{"formula": "RhSnSr", "sg": "P4/nmm, tetragonal", "xc": "PBEsol", "remark": "without LO-TO splitting", "top zone-centre optical mode [cm-1]": 195}
{"formula": "NaSTl", "sg": "P4/nmm, tetragonal", "xc": "PET-OMAD-S+D3(BJ) (machine-learned potential)", "remark": "without LO-TO splitting", "top zone-centre optical mode [cm-1]": 235}
{"formula": "KNa2PS4", "sg": "I-42m, tetragonal", "case": "using the Na2TlPS4 cell parameters", "xc": "SG4", "remark": "without LO-TO splitting", "top zone-centre optical mode [cm-1]": 536}
{"formula": "IrSnTe4", "sg": "C2/m", "xc": "PBEsol", "remark": "without LO-TO splitting", "top zone-centre optical mode [cm-1]": 169}
{"formula": "Hf2InN", "sg": "P63/mmc, hexagonal", "case": "ε_biax = +3% in the (11-20) plane, all other strains zero", "xc": "PBEsol", "remark": "without LO-TO splitting", "top zone-centre optical mode [cm-1]": 520}
{"formula": "Pb2SSe", "sg": "C2/m, monoclinic", "xc": "PBEsol", "remark": "without LO-TO splitting", "top zone-centre optical mode [cm-1]": 203}
{"formula": "HgMg2Te5Zn2", "sg": "R3m, rhombohedral", "case": "0.5 GPa", "xc": "r²SCAN", "remark": "without LO-TO splitting", "top zone-centre optical mode [cm-1]": 288}
{"formula": "Co4Si", "sg": "I4/m, tetragonal", "case": "under uniaxial strain of -1.5% in the [001] direction, other dimensions fixed", "xc": "r²SCAN", "remark": "without LO-TO splitting", "top zone-centre optical mode [cm-1]": 333}
{"formula": "BrFr2I3Tl2", "sg": "Pm, monoclinic", "case": "under uniaxial strain of +2% in the [001] direction, other dimensions fixed", "xc": "PBEsol", "remark": "without LO-TO splitting", "top zone-centre optical mode [cm-1]": 72}
{"formula": "RbScTe2", "sg": "P63/mmc, hexagonal", "xc": "PBEsol", "remark": "without LO-TO splitting", "top zone-centre optical mode [cm-1]": 243}
{"formula": "Al3As3GaSb", "sg": "Pmm2, orthorhombic", "xc": "PET-MAD-S 1.6 (machine-learned potential)", "remark": "without LO-TO splitting", "top zone-centre optical mode [cm-1]": 375}
{"formula": "CsRbCd2P2", "sg": "P4mm", "xc": "r²SCAN", "remark": "without LO-TO splitting", "top zone-centre optical mode [cm-1]": 246}
{"formula": "AsGa3NP", "sg": "P3m1, trigonal", "xc": "PET-OMat-S (machine-learned potential)", "remark": "without LO-TO splitting", "top zone-centre optical mode [cm-1]": 535}
{"formula": "beta-MoSi2", "case": "biaxial ε∥ = -1.2%, (10-10) plane", "xc": "PET-OMat-S+D3(BJ) (machine-learned potential)", "remark": "without LO-TO splitting", "top zone-centre optical mode [cm-1]": 454, "experiment": "unstrained MoSi2 (I4/mmm): highest zone-centre phonon = 440 cm⁻¹ (Raman scattering)"}
{"formula": "CsSnH", "sg": "Ama2", "xc": "PBEsol", "remark": "without LO-TO splitting", "top zone-centre optical mode [cm-1]": 1522}
{"formula": "ScSbF6", "sg": "C2/m", "case": "on the lattice of InSbF6", "xc": "PBEsol", "remark": "without LO-TO splitting", "top zone-centre optical mode [cm-1]": 576}
{"formula": "AlCuNiTa", "sg": "F-43m, cubic", "xc": "PET-OMAD-S (machine-learned potential)", "remark": "without LO-TO splitting", "top zone-centre optical mode [cm-1]": 286}
{"formula": "Cd2SeTe", "sg": "R3m, rhombohedral", "xc": "PBEsol", "remark": "without LO-TO splitting", "top zone-centre optical mode [cm-1]": 187}
{"formula": "half-Heusler AsIrTi", "sg": "F-43m, cubic", "case": "4 GPa", "xc": "HSE06", "remark": "without LO-TO splitting", "top zone-centre optical mode [cm-1]": 273}
{"formula": "YPb2", "sg": "Cmcm", "case": "+1.5% biaxial strain in the (100) plane, other dimensions held", "xc": "r²SCAN", "remark": "without LO-TO splitting", "top zone-centre optical mode [cm-1]": 143}
{"formula": "GaO3Sc", "sg": "C2/m, monoclinic", "xc": "SevenNet-0+D3(BJ) (machine-learned potential)", "remark": "without LO-TO splitting", "top zone-centre optical mode [cm-1]": 684}
{"formula": "ZrS3", "sg": "P21/m", "case": "+1% uniaxial strain along [100]", "xc": "PET-OMat-S+D3(BJ) (machine-learned potential)", "remark": "without LO-TO splitting", "top zone-centre optical mode [cm-1]": 516, "experiment": "unstrained ZrS3 (P21/m): highest zone-centre phonon = 530 cm⁻¹ (298 K, Ag mode, Raman)"}
{"formula": "Ti2CuB2", "sg": "P4/mbm", "xc": "PBEsol", "remark": "without LO-TO splitting", "top zone-centre optical mode [cm-1]": 777}
{"formula": "Ag2Al2La", "sg": "I4/mmm, tetragonal", "case": "6 GPa", "xc": "PBEsol", "remark": "without LO-TO splitting", "top zone-centre optical mode [cm-1]": 385}
{"formula": "BaCu3Pd2", "sg": "P6/mmm, hexagonal", "xc": "PET-OMat-S (machine-learned potential)", "remark": "without LO-TO splitting", "top zone-centre optical mode [cm-1]": 211}
{"formula": "γ-CMo", "case": "biaxial ε∥ = +1%, (10-10) plane", "xc": "PET-OMAD-S (machine-learned potential)", "remark": "without LO-TO splitting", "top zone-centre optical mode [cm-1]": 580}
{"formula": "Al6As2P3Sb", "sg": "Cm, monoclinic", "case": "using the Ga6P3SbAs2 cell parameters", "xc": "MACE-MPA-0 (machine-learned potential)", "remark": "without LO-TO splitting", "top zone-centre optical mode [cm-1]": 396}
{"formula": "t-HfO2", "case": "shear strain of +1.8% between the [001] and [110] directions", "xc": "PET-MAD-S 1.6 (machine-learned potential)", "remark": "without LO-TO splitting", "top zone-centre optical mode [cm-1]": 686, "experiment": "unstrained HfO2 (P21/c): highest zone-centre phonon = 773 cm⁻¹ (Raman scattering)"}
{"formula": "Cu8F6S", "sg": "R-3, rhombohedral", "xc": "r²SCAN", "remark": "without LO-TO splitting", "top zone-centre optical mode [cm-1]": 431}
{"formula": "BaSn2O3", "sg": "C2/c", "case": "+2.25% shear strain between [001] and [010]", "xc": "PBEsol", "remark": "without LO-TO splitting", "top zone-centre optical mode [cm-1]": 597}
{"formula": "AuCoP", "sg": "P4/nmm, tetragonal", "xc": "PET-OMat-S (machine-learned potential)", "remark": "without LO-TO splitting", "top zone-centre optical mode [cm-1]": 369}
{"formula": "GaIn3SSe3", "sg": "Cm, monoclinic", "case": "2 GPa", "xc": "r²SCAN+D3(BJ)", "remark": "without LO-TO splitting", "top zone-centre optical mode [cm-1]": 298}